First-principles data

C2SiV [P3m1, No. 156] (uniaxially strained by +1% along [11-20]) was studied in r²SCAN, where its mean transverse normal strain equals -0.238 %.
LaAu7O12 (lanthanum gold oxide) [Im-3, No. 204] (in the LaCu7O12 lattice) was studied in PBEsol, where its density of states within about 0.4 eV of the Fermi energy equals 0.240 states/eV per atom.
Within CHGNet 0.3.0 (machine-learned potential), ordered Mg0.5Zn0.5MoO4 [P2, No. 3] is found to have a K0 of 107 GPa.
Ag2Cl6Te [R3, No. 146] (R3 site ordering, fraction of unlike pairs = 33%) was studied in rev-vdW-DF2, where its formation enthalpy equals -0.6 eV atom⁻¹.
PdPtSi2 (palladium platinum silicide) [P4mm, No. 99] (uniaxially strained by +1% along [100]) was studied in HSE03, where its mean atomic volume equals 14 Å³/atom.
Within r²SCAN+D3(BJ)-ATM, Ti9O17 [P-1] (+2% biaxial strain in the (010) plane, other dimensions held) is found to have a calculated electronic band gap of 0.0 eV.
LiAlPb2O6 (lithium aluminum lead oxide) [P-31m, No. 162] was studied in MACE-MPA-0 (machine-learned potential), where its softest optical mode frequency at q = 0 (negative if unstable) equals 25.68 cm⁻¹.
Zn3InBiSe6 (zinc indium bismuth selenide) [R3, No. 146] was studied in PBEsol (remark: doubtful), where its directionally averaged hole effective mass (harmonic mean) equals 0.621 m_0.
Within rev-vdW-DF2, Ge3S5Te [P3m1, No. 156] is found to have a calculated electronic band gap of 0.0 eV.
Within LDA, Ca2CuNi3SiSn [P3m1, No. 156] is found to have a mean atomic volume of 18 Å³/atom.
ordered Cd0.5Mg0.375Zn0.125S0.25Te0.75 [Cm, No. 8] ([010]–[100] shear strain: +3%) was studied in r²SCAN, where its directionally averaged hole effective mass (harmonic mean) equals 0.377 m_0, its strain energy per atom equals 1.124 meV per atom and its shear stress equals 0.387 GPa.
ZnSnBr6 (zinc tin bromide) [R-3, No. 148] was studied in r²SCAN, where its elastic stiffness coefficient c33 equals 64.40 GPa, its elastic stiffness coefficient c44 equals 16.48 GPa, its polycrystalline Poisson's ratio ν (Hill average) equals 0.271, its longitudinal acoustic velocity (polycrystalline average) equals 3.094 km s⁻¹, its polycrystalline transverse sound velocity equals 1.734 km s⁻¹ and its Debye temperature from elastic constants equals 188.9 K.
Within r²SCAN+rVV10, PdPbCl6 (palladium lead chloride) [R-3m, No. 166] is found to have a calculated minimum vertical band gap of 0.999 eV.
beta-NbPt3 ((010) plane strained biaxially by -3.6%) was studied in PET-OMat-S (machine-learned potential), where its mean atomic volume equals 15 Å³/atom. When unstrained NbPt3 (P21/m) is measured, the volume is 15.35 Å³/atom (diffraction).
Within TASK, AgC2KN2 [R-3m, No. 166] (uniaxially strained by -3% along [1-100]) (remark: doubtful) is found to have a CBM effective mass of 0.99 m_0.
ErZrBi intermetallic [P4/nmm, No. 129] (at 6 gigapascals) was studied in PBEsol, where its mean atomic volume equals 24 Å³/atom.
Within HSE06+D3(BJ), C8H18N2S4 [C2/m] is found to have a calculated minimum vertical band gap of 3.118 eV and a directionally averaged hole effective mass (harmonic mean) of 2.608 m_0.
Within MACE-MPA-0 (machine-learned potential), Ir3Co intermetallic [I4/mmm, No. 139] is found to have a mean atomic volume of 14 Å³/atom.
Within PBEsol, Na2PtS2 (sodium platinum sulfide) [Immm, No. 71] (under uniaxial strain of +1.6% in the [010] direction, other dimensions fixed) (remark: doubtful) is found to have a CBM effective mass of 0.40 m_0.
Within HSE06, ordered Na0.5Li0.5VSe1.5S0.5 [C2/m, No. 12] is found to have a minimum first-shell coordination distance d_min of V of 2.373 Å and a longest V bond length in the first coordination shell of 2.497 Å.
Within PET-OMat-S (machine-learned potential), Pd5CuAg4 intermetallic [P4/mmm, No. 123] (remark: without LO-TO splitting) is found to have a highest phonon wavenumber at q = 0 (without LO–TO splitting) of 214 cm⁻¹.
Within MS0, Sc3YSe3S3 [R3] is found to have a calculated electronic band gap of 2.1 eV.
Within PBEsol, Bi2Cu2O4SSeTi [Cmcm, No. 63] (remark: doubtful: the gap is so narrow that the bands may be inverted) is found to have a CBM effective mass of 1.86 m_0.
Within HISS, Fe3Pd4Si (iron palladium silicide) [I4/mmm, No. 139] (remark: not the ground state) is found to have a calculated electronic band gap of 0.0 eV.